Computed values

Ta2AsP (010) surface (Imm2, No. 44), 3.4 Å film by PBEsol -> ionization potential (IP) 4.9 eV
zinc-blende InP (F-43m), (110) surface, 6.3 Å film by PBE -> ionization potential (IP) 5.2 eV; vs experimental value: ionisation energy 5.68 eV (single crystal, (110) face, photoelectric threshold)
Pb4SSe2Te (100) surface (C2/m, No. 12), 7.1 Å film by PBE0@PBE -> ionization potential (IP) 5.8 eV
titanium(IV) selenide, Zr_{Ti} in a sheet, 1 in 12 by PBE -> ionization potential (IP) 5.4 eV
GST-124 (R3m, No. 160), two-dimensional crystal, 1 layer by HSE06 (remark: doubtful) -> ionization potential (IP) 5.4 eV
CsCl-type CsBr (Pm-3m), (110) surface, 9.0 Å film by PBEsol -> ionization potential (IP) 5.2 eV; vs experimental value: CsBr (Pm-3m): ionisation energy 7.29 eV (photoelectric threshold)
GaAl2N3 (P-3m1), (11-20) surface, 7.3 Å film by PBEsol -> ionization potential (IP) 4.6 eV
beta-GaS (P63/mmc), sheet, 4 layers by r²SCAN+D3(BJ) -> ionization potential (IP) 6.0 eV; vs experimental value: GaS (P63/mmc): ionisation energy 6.5 eV (ultraviolet photoemission in ultrahigh vacuum)